Computed values

Experiment gives C5FeO5 (C2/c) at ambient pressure a volume of 16.01 Å³/atom (diffraction). With PET-OMat-S+D3(BJ) (machine-learned potential), we obtain for C$_{5}$FeO$_{5}$ in C2/c, No. 15 (pressure: 1 GPa) an average volume per atom of 14 A^3/atom.